Simulation summary

Crystal	Symmetry	Functional	Result	lab value
NiCu2SiO5	C2/c, #15	r2SCAN+U	heat of formation -1.50 eV/atom	-
BaSn3S4	Pm	HSE06	calculated Eg (direct) 1.31 eV	-
Ca3Pd7C2	R-3m	PBEsol+DMFT at 600 K with a fixed double counting	minimum of the magnetic-ion character at the VBM and at the CBM (DMFT, 0 if gapless or if the gap is set by a wide band) 0.00 %	-
half-Heusler PdScSb	-	HSE06	calculated electronic band gap 0.47 eV	band gap 0.23 eV
Sn2AuLa	P4/nmm, #129	r2SCAN	shear modulus 28 GPa; modulus of elasticity 72 GPa	-
SiSe	Cmc21, #36	a fit to the RPA's screening (on r2SCAN's bands)	screening wavenumber 1.19 Å⁻¹	-
Li4Ge3	Immm, #71	r2SCAN	magnetic moment 0.00 μ_B/atom	-
Pd2BaSb2(1 0 0) slab	P4/nmm, #129	r2SCAN	specific surface energy 0.66 J/m²	-